Simulation summary

When a 2D sheet of HfMoSe₄ is calculated with DFT (PBEsol), the density of states within about 0.2 eV of the Fermi energy is 0.521 states/eV per atom. When MoSSe (P6̄m2) (under biaxial strain of -0.8% in the (0001) plane) is calculated with PET-MAD-S 1.6+D3(BJ) (machine-learned potential), the volume is 18.9 Å³ per atom. When CdSn₂Se₂Te (C2/c) (56% unlike-species pairs, C2 ordering) is calculated with PET-OMat-S (machine-learned potential), the transverse sound velocity vt of the polycrystalline aggregate is 1.748 km s⁻¹ and the elastic Debye temperature θD is 189.3 K. When L12 Pt₃In (Pm3̄m) is calculated with LAK, the volume is 17.0 Å³ per atom. As measured, it has a volume of 15.86 Å³/atom (diffraction). We ran SevenNet-l3i5+D3(BJ) (machine-learned potential) on BiSbS₃ (R3m) and found that its volume is 24.0 Å³ per atom. When TiVSi4 (Amm2) (+3% uniaxial strain along [001], other dimensions held) is calculated with PET-OMat-S (machine-learned potential), the strain energy is 7.311 meV atom⁻¹ and the uniaxial tensile stress (negative in compression) is 5.465 GPa. We ran MACE-MPA-0 (machine-learned potential) on Al3Ag (Pm-3m) and found that its bulk elastic modulus is 78 GPa. We ran DFT (PBEsol) on Pb₂GaTaN₄ (P4mm) (pressurized to 3 GPa) and found that its volume is 14.3 Å³ per atom. We ran CHGNet 0.3.0 (machine-learned potential) on ordered Hf₀.₅Zr₀.₅O₂ (P2₁/c) (under biaxial strain of -1.5% in the (001) plane) and found that its volume is 12.8 Å³ per atom. We ran rev-vdW-DF2 on Mg₂CdSn₅Se₈ (Pm) (under biaxial strain of +1.6% in the (001) plane) and found that its volume is 28.3 Å³ per atom. We ran HSE06@PBE on Mg3Cd5Te8 (Pm) and found that its computed energy gap is 1.83 eV. When CoFe (R3̄m) is calculated with DFT (PBEsol), the theoretical density is 8.924 g/cm³, the mean nearest-neighbor separation is 2.471 Å, the cell parameter a is 2.472 Å, the cell parameter along the c axis is 12.10 Å and the min. NN distance for Co is 2.471 Å. In experiments on CoFe (wairauite, Pm-3m), the density is 8.23 g/cm³ (calculated from X-ray cell). When Ta₂Al₃C₄ (P6₃/mmc) (under biaxial strain of +1% in the (112̄0) plane) is calculated with MACE-MPA-0 (machine-learned potential), the volume is 11.4 Å³ per atom. We ran GW (G₀W₀@PBE) on ordered AlSe₀.₇₅S₀.₂₅ (P3m1) and found that its computed smallest valence-to-conduction band gap at the same k-point is 3.344 eV. We ran DFT (PBEsol) on RbCo₂As₂ (I4/mmm) and found that its density of states within about 0.2 eV of the Fermi energy is 0.437 states/eV per atom. We ran revTPSS on Ru₂CoNiSi₈ (Cm) (-3% strain applied along the [001] axis) and found that its density of states within about 0.4 eV of the Fermi energy is 0.297 states/eV per atom. When Y₄CdAs₄S (R3m) (-1% strain applied along the [0001] axis) is calculated with PET-OMat-S (machine-learned potential), the volume is 32.6 Å³ per atom. When ordered PdGe₀.₅Si₀.₅ (P2₁/m) is calculated with RPBE, the computed energy gap is 0.00 eV. We ran rev-vdW-DF2 on VZrSe4 (P-6m2) (on the lattice of VReSe4) and found that its magnetic moment per atom is 0.14 Bohr magnetons per atom. We ran r2SCAN meta-GGA on Ba2TiSiO6 (Fm-3m) (remark: doubtful) and found that its electron effective mass is 1.34 m_0. When W is calculated with GFN1-xTB (tight binding), the bulk elastic modulus is 284 GPa. In the lab, it shows a bulk modulus of 323.2 GPa (300 K). We ran r2SCAN meta-GGA on NaFeSn₂O₆ (C2/c) (remark: not the ground state) and found that its formation energy per atom is -1.72 eV per atom. We ran DFT (PBE) on GeSiCSn (Cm) and found that its density of states within about 0.2 eV of the Fermi energy is 0.306 states/eV per atom. We ran DFT (PBE) on ordered ZnSn₀.₅Ge₀.₅O₃ (R3) and found that its cell parameter a is 5.215 Å, its cell parameter along the c axis is 13.76 Å, its theoretical density is 6.427 g/cm³, its mean nearest-neighbor separation is 1.965 Å, its minimum first-shell coordination distance d_min of O is 1.914 Å and its longest O bond length in the first coordination shell is 2.324 Å.